[vdW-DF2] monoclinic Nb3Hf2Ta3C8 (P2/m): density of states within about 0.4 eV of the Fermi energy = 0.318 states/eV per atom
[r2SCAN meta-GGA] Mn2Fe3Pt2Ni (Pmm2) (remark: not the ground state; doubtful): unit cell dimension a = 3.502 angstrom
[DFT (PBEsol)] TiNbNi2Zn2 (P-3m1): heat of formation = -0.30 eV per atom
[DFT (PBEsol)] Sr2Bi2S7 (Imma), at 2 GPa (remark: doubtful): density of states within about 0.4 eV of the Fermi energy = 0.245 states/eV per atom
[DFT-LDA] monoclinic PbN3I (P2_1/m): electron effective mass = 1.40 m_0
[HISS] N-niobium pentoxide, +2% biaxial strain in the (001) plane: calculated direct band gap = 4.169 eV, mh* (harmonic average over directions) = 8.703 m_0, E(ε) − E(0) = 15.16 meV per atom, average in-plane stress (tensile positive) = 8.401 GPa; vs measured: unstrained Nb2O5 (orthorhombic, Pbam): band gap 3.5 eV
[DFT (PBEsol)] cubic NbCu3 (Pm-3m): volume = 13.4 Å^3/atom
[DFT (PBEsol)] Ag2HgGeSe2Te2 (Ama2) (remark: doubtful: it relaxed to a cell whose proportions differ from the given one's by over 8%): volume = 28.8 Å^3/atom
[HSE06 hybrid DFT] tetragonal BaO2 (I4/mmm): volume = 16.5 Å^3/atom; vs measured: volume 16.52 Å³/atom (diffraction)
[B3LYP] ilmenite-type zinc metastannate: absorption edge at α = 10 μm⁻¹ = 4.770 eV, reflectance R at λ = 589 nm = 10.20 %, index of refraction n for 589 nm light = 1.939, imaginary part of the refractive index at 589 nm = 0.000, index of refraction n for 193 nm light = 2.172, imaginary part of the refractive index at 193 nm = 0.386
[DFT (PBEsol)] tetragonal Ba2Au3In4Ga (P-4m2), -1.5% biaxial strain in the (100) plane: calculated band gap Eg = 0.00 eV
[DFT (PBEsol)] monoclinic Sr2UP2O10 (C2/m) (remark: without LO-TO splitting): maximum zone-center phonon frequency (no LO-TO splitting) = 1129 1/cm
[r2SCAN meta-GGA] Ga2Sn4BiAs (P1): longitudinal sound velocity vl (polycrystalline) = 3.594 km s⁻¹, vt (polycrystal) = 1.996 km s⁻¹, θD from elastic constants = 209.8 K
[HSE06+D3] triclinic C8H16N2O8S2 (P-1) (remark: doubtful): mh* (harmonic average over directions) = 7.700 m_0
[HSE06 hybrid DFT] cubic Mn2CoAl (F-43m), +0.75% biaxial strain in the (110) plane: net magnetic moment μ = 2.02 Bohr magnetons per atom; vs measured: unstrained Mn2CoAl (F-43m): saturation moment per atom 0.4875 μB (polycrystal, 5 K, SQUID)
[MACE-MPA-0 (machine-learned potential)] tetragonal Fe2Ni9As (P4/mmm), at 7.5 GPa: volume = 10.9 Å^3/atom
[DFT (PBEsol)] trigonal NbGe7C8 (P3m1), on the lattice of NbSi7C8: density of states within about 0.4 eV of the Fermi energy = 0.119 states/eV per atom
[PET-OMat-S (machine-learned potential)] rhombohedral BaSrRhGe (R3m), -1% biaxial strain in the (0001) plane: E(ε) − E(0) = 1.615 meV per atom, average in-plane stress (tensile positive) = -0.705 GPa
[DFT (PBEsol)] orthorhombic lithium cyanide (LiCN) (Pmmn): volume = 11.4 Å^3/atom; vs measured: LiCN (Pnma): volume 17.69 Å³/atom (diffraction)
[HSE06 hybrid DFT] Mg2CuGaSe4 (I-4), at 6 GPa: volume = 22.1 Å^3/atom
[DFT (PBEsol)] rhombohedral MgBe2Zn2S5 (R3m), -3% biaxial strain in the (10-10) plane, other dimensions held: calculated band gap Eg = 2.50 eV
[MEAM (force field)] orthorhombic Pt5Cu (Cmmm): polycrystalline shear modulus in the Voigt-Reuss-Hill approximation = 59.58 GPa, modulus of elasticity (Hill average) = 165.8 GPa, Poisson's ratio (Hill) = 0.392, longitudinal sound velocity vl (polycrystalline) = 4.120 km s⁻¹, vt (polycrystal) = 1.740 km s⁻¹, θD from elastic constants = 239.6 K
[PBEsol+DMFT] Ti3MoSe6 (R-3), on the lattice of Zr3MoSe6: long-time d-shell moment in the paramagnet (maximum over sites) = 1.866 μ_B, instantaneous d-shell moment (maximum over sites) = 2.385 μ_B
[MACE-MPA-0 (machine-learned potential)] trigonal TaTi7N4 (P3m1): C44 = 36.63 GPa, Poisson's ratio (Hill) = 0.335, longitudinal sound velocity vl (polycrystalline) = 6.670 km s⁻¹, vt (polycrystal) = 3.322 km s⁻¹, θD from elastic constants = 478.3 K
[r2SCAN meta-GGA] orthorhombic Hf3TiPt6 (Amm2), +1% biaxial strain in the (001) plane: density of states within about 0.2 eV of the Fermi energy = 0.469 states/eV per atom, E(ε) − E(0) = 3.682 meV per atom, average in-plane stress (tensile positive) = 3.507 GPa
[DFT (PBEsol)] Ba3Ca3CdAu4 (Cm): density = 7.129 g/cm^3, mean nearest-neighbor separation = 3.073 angstrom, unit cell dimension a = 18.82 angstrom, b lattice parameter = 4.428 angstrom, length of lattice vector c = 9.026 angstrom, conventional-cell β = 117.4 deg
[r2SCAN meta-GGA] trigonal PbTeWO6 (P3): polycrystalline shear modulus in the Voigt-Reuss-Hill approximation = 28.92 GPa, modulus of elasticity (Hill average) = 72.70 GPa, C11 = 138.2 GPa, C12 = 59.41 GPa, C13 = 21.70 GPa
[r2SCAN meta-GGA] BaIrF6 (R-3m), -3% uniaxial strain along [11-20]: length of lattice vector c = 7.302 angstrom, density = 6.322 g/cm^3, mean nearest-neighbor separation = 2.047 angstrom, shortest bond length from Ir to its first coordination sphere = 1.940 angstrom, longest Ir–X distance (X = first-shell neighbor) = 1.958 angstrom, strain averaged over the two transverse directions = 1.139 %
[optB86b-vdW] tetragonal MnFe2Sn (P4/mmm) (remark: doubtful: it includes the strain energy of another functional's geometry): heat of formation = 0.09 eV per atom
[DFT (PBEsol)] tetragonal Ti2CoAu (P4/mmm) (remark: doubtful: it relaxed to a cell whose proportions differ from the given one's by over 8%): density of states within about 0.2 eV of the Fermi energy = 1.250 states/eV per atom, mean magnitude of the group velocity on the Fermi surface = 2.561 10⁵ m/s, spin polarization ratio near the Fermi energy = 14.57 %, maximum site-projected spin moment = 0.448 μ_B
[SevenNet-0 (machine-learned potential)] tetragonal NiAu5Ag2 (I4/mmm): polycrystalline shear modulus in the Voigt-Reuss-Hill approximation = 7.99 GPa, modulus of elasticity (Hill average) = 23.47 GPa, C11 = 133.4 GPa, C12 = 116.7 GPa, C13 = 115.5 GPa, C33 = 151.6 GPa
[SevenNet-0 (machine-learned potential)] monoclinic Cs4PtO4 (C2/m): K0 = 25 GPa